Calculated properties

VTe (Cmcm) (+2.4% uniaxial strain along [100]) was studied in SevenNet-0 (machine-learned potential) (remark: doubtful: it relaxed to a cell whose proportions differ from the given one's by over 8%), where its average volume per atom equals 22.1 A^3/atom. Experiment gives unstrained VTe (P63/mmc) a volume of 20.61 Å³/atom (diffraction).
Within r2SCAN+rVV10, WTe2 (#187) (ε_biax = -1.5% in the (0001) plane, all other strains zero) is found to have a CBM effective mass of 0.43 m₀.